Computed values

Q: What does SevenNet-0+D3(BJ) (machine-learned potential) give for LaSi2TaO8 (I-4m2)?
A: The C44 is 49.55 GPa.

Task: estimate the LDA result for WMoSeTe3 (P3m1) (remark: doubtful: it includes the strain energy of another functional's geometry).
Answer: formation energy -0.3 eV/atom

Q: What does Stillinger-Weber (force field) give for Hg2SeS (P-4m2)?
A: The bulk elastic modulus is 59 GPa.

Q: What does rev-vdW-DF2 give for neutral Si on the Sn site (Si_Sn) (site 1 of 2) in a sheet of Sn3SiS8 (24-atom cell)?
A: The ionisation energy is 7.0 eV.

Q: What does LDA give for neutral Al on the As site (Al_As) (next to 1 Al and 3 Ga) in Ga2AlAs3 (P21) (24-atom cell, from the pure elements) (remark: doubtful: it includes the strain energy of another functional's geometry)?
A: The defect formation enthalpy ΔHf is 2.5 eV.

Task: estimate the GGA-PBEsol result for Zn2SiGeN4 (Pc).
Answer: conduction-band effective mass 0.26 m_0

Task: estimate the GGA-PBE result for N substituting for S in a sheet of PtSSe (1 in 12).
Answer: computed largest energy gap near the Fermi level 0.801 eV and computed gap between the highest occupied and lowest unoccupied levels 0.000 eV

Task: estimate the PBE+D3(BJ) result for a sheet of CdMgCl4 (C2/m) (2 layers).
Answer: electron affinity 3.8 eV

Task: estimate the GGA-PBEsol result for a neutral S vacancy (V_S) (next to 2 Ta and 1 W) in a sheet of TaNbWSe4S2 (27-atom cell).
Answer: vertical distance between the top and bottom atoms 3.585 Å, mean outward relaxation of the nearest neighbours around the defect -0.052 Å and maximum host-atom displacement 0.123 Å

Q: What does LAK give for CsCl-type NiMn?
A: The computed bandgap is 0.0 eV.
In experiments on NiMn (L1_0, P4/mmm), the band gap is 0 eV (a metal, no gap).

Q: What does rSCAN give for a sheet of CrSBr (chromium thiobromide) (Pmmn) (1 layer)?
A: The electron affinity is 5.5 eV.

Task: estimate the GGA-PBE result for a neutral Zr vacancy (V_Zr) in hexagonal Laves phase ZrOs2 (36-atom cell).
Answer: mean outward relaxation of the nearest neighbours around the defect -0.039 Å and maximum host-atom displacement 0.238 Å

Task: estimate the PBE+D3(BJ) result for a sheet of ZrSnS4 (C2/m) (2 layers).
Answer: mean distance to the closest neighbouring atom 2.555 Å, vertical distance between the top and bottom atoms 8.766 Å and average layer-to-layer distance 5.816 Å

Task: estimate the HSE06@PBE result for a sheet of PbO (plumbous oxide) (P4/nmm) (4 layers).
Answer: computed bandgap 2.3 eV
Experimentally, bulk PbO (P4/nmm) has a band gap of 1.94 eV (300 K, optical absorption).

Task: estimate the r²SCAN result for half-Heusler ScAuSn (F-43m).
Answer: bulk elastic modulus 101 GPa

Task: estimate the LDA result for Al substituting for Sn (site 5 of 6) in Sn6Ge3Si5 (P1) (1 in 12) (remark: doubtful).
Answer: density of states within about 0.4 eV of the Fermi energy 0.110 states/eV per atom